DFT results

Compound & Space group & System & measured & Theory & Remark & Result \\
\hline
YNi3GaBi & P-6m2 & - & - & PBEsol & - & computed VBM–CBM gap 0.00 eV \\
VSnS4 & C2/m & +0.8% uniaxial strain along [001] & - & PBE+D3(BJ) & - & computed VBM–CBM gap 0.00 eV \\
ordered In₀.₅Ga₀.₅Se & No. 23 & under uniaxial strain of +1% in the [010] direction & - & MACE-MPA-0 (machine-learned potential) & - & strain energy per atom 0.305 meV/atom; uniaxial stress (tension positive) 0.359 GPa \\
ordered Mg₀.₈Zn₀.₂O & No. 87 & - & - & PBEsol & doubtful: it includes the strain energy of another functional's geometry & formation enthalpy -2.49 eV per atom \\
Ga1 N2 Y1 & No. 156 & - & - & PBE & - & D_calc 5.116 g/cc; mean nearest-neighbor separation 2.044 angstrom; a-axis length 3.561 angstrom; lattice constant c 5.517 angstrom; average nearest-neighbor distance at the 4-coordinate Y site 2.216 angstrom \\
C1 Hf1 N1 Zr1 & No. 160 & - & - & MACE-MPA-0 (machine-learned potential) & - & formation enthalpy -1.43 eV per atom \\
Cl1 N1 Zn2 & No. 156 & - & - & LDA & - & stiffness matrix element C33 86.08 GPa; stiffness matrix element C44 7.86 GPa; νH 0.354 \\
H4 K1 N2 Rb1 & No. 6 & under uniaxial strain of -0.75% in the [100] direction & - & PBEsol & - & reciprocal of the direction-averaged inverse hole effective mass 1.445 m₀ \\
ordered Hf₀.₂₅Zr₀.₇₅O₂ & No. 21 & ε_biax = +3% in the (100) plane, all other strains zero & - & HSE06@PBE & - & computed lowest direct band-gap energy E_dir 6.005 eV \\
SrMn2As2 & P-3m1 & spins alternating (11-20) planes & - & LDA & - & computed VBM–CBM gap 0.00 eV \\
Mn1 O2 Se2 Ta1 & No. 65 & - & - & PBEsol & - & total magnetic moment per atom 0.00 μ_B/atom \\
PdNiGe & P3m1 & - & - & BLYP & - & density of states N(E) averaged over approximately EF ± 0.2 eV 0.526 states/eV per atom \\
Nb1 Se2 & No. 166 & at the lattice parameters of NbS₂ & - & PBE+D3(BJ) & - & density of states N(E) averaged over approximately EF ± 0.2 eV 0.558 states/eV per atom; average band velocity magnitude at EF 5.269 10⁵ m/s \\
Co1 Fe1 Ni2 & No. 119 & - & - & PET-OMat-S (machine-learned potential) & - & volume per atom 11.0 A^3/atom \\
Cu3 Se1 Ta1 Te3 & No. 160 & +2.4% biaxial strain parallel to (101̄0) & - & r2SCAN0 & - & computed VBM–CBM gap 2.50 eV \\
wurtzite CdSe & - & under uniaxial strain of +1.5% in the [0001] direction & - & PBE+D3 & - & strain energy per atom 0.926 meV/atom; uniaxial stress (tension positive) 0.810 GPa \\
Hf2 O8 Ti1 Zr1 & No. 111 & - & - & PET-OMat-S (machine-learned potential) & - & volume per atom 11.0 A^3/atom \\
gamma-CuBr & No. 216 & initialized in the I4̄m2 phase & band gap = 3.08 eV & GW (G0W0 from PBEsol) & - & computed lowest direct band-gap energy E_dir 1.269 eV \\
B2 Ga1 N2 P1 & No. 156 & - & - & HSE06@PBE & - & computed lowest direct band-gap energy E_dir 1.694 eV \\
Pt1 Sn4 & No. 68 & - & - & WC & - & density of states N(E) averaged over approximately EF ± 0.2 eV 0.315 states/eV per atom \\
ordered Hf₀.₅Zr₀.₅O₂ & No. 88 & - & - & PBEsol & - & ΔE (vs. Pc phase) 36.12 meV/atom \\
beta-NaS & No. 194 & under uniaxial strain of +1% in the [0001] direction, other dimensions fixed & unstrained NaS (P63/mmc): highest zone-centre phonon = 450 cm⁻¹ (powder, Raman) & PBE & without LO-TO splitting & highest phonon wavenumber at q = 0 (without LO–TO splitting) 431 cm^-1 \\
hexagonal Sm₂O₃ & No. 164 & - & Sm2O3 (C2/m): volume = 14.97 Å³/atom (diffraction) & PET-OMat-S (machine-learned potential) & - & volume per atom 15.0 A^3/atom \\
ZrMn4Al8 & I4/mmm & at 6 GPa & - & PET-OMat-S (machine-learned potential) & - & volume per atom 13.7 A^3/atom \\
TiTaGe2 & Amm2 & - & - & PBEsol & - & bulk modulus B0 157 GPa \\
1T-HfS₂ & No. 164 & +1.5% biaxial strain parallel to (0001) & unstrained HfS2 (C6, P-3m1): a = 3.622, c = 5.88 Å; unstrained HfS2 (hexagonal, P-3m1): density = 6 g/cm³ & PBE+D3(BJ) & - & a-axis length 3.659 angstrom; lattice constant c 5.711 angstrom; D_calc 6.084 g/cc; mean nearest-neighbor separation 2.553 angstrom; smallest first-neighbour distance of sulfur 2.553 angstrom; longest center-to-vertex distance in the S coordination polyhedron 2.553 angstrom \\
Co1 H2 O2 & No. 164 & +0.8% biaxial strain parallel to (0001) & - & rev-vdW-DF2 & doubtful: the average over energy may be far from the value at the Fermi level itself, and can even change the other way & density of states N(E) averaged over approximately EF ± 0.2 eV 0.959 states/eV per atom \\
Ag2 In1 Sn1 & No. 187 & - & - & PET-MAD-S 1.6 (machine-learned potential) & - & formation enthalpy 0.08 eV per atom \\
ordered W₀.₂₅Mo₀.₇₅N & No. 156 & ordering with P3m1 symmetry, 6% of pairs unlike & - & PBE & doubtful: it includes the strain energy of another functional's geometry & energy relative to the ordered P3̄m1 structure -19.88 meV/atom \\
NbTaN2 & P-6m2 & -0.5% biaxial strain in the (0001) plane & - & PBE & - & volume per atom 10.7 A^3/atom \\
C3 Nb2 Ta1 & No. 71 & +2% biaxial strain parallel to (001) & - & PET-OMAD-S (machine-learned potential) & without LO-TO splitting & highest phonon wavenumber at q = 0 (without LO–TO splitting) 632 cm^-1 \\
Hf1 S1 Se1 & No. 156 & +3% biaxial strain parallel to (0001) & - & r2SCAN+D3(BJ) & - & strain energy per atom 20.20 meV/atom; ⟨σ∥⟩ (tension positive) 4.440 GPa \\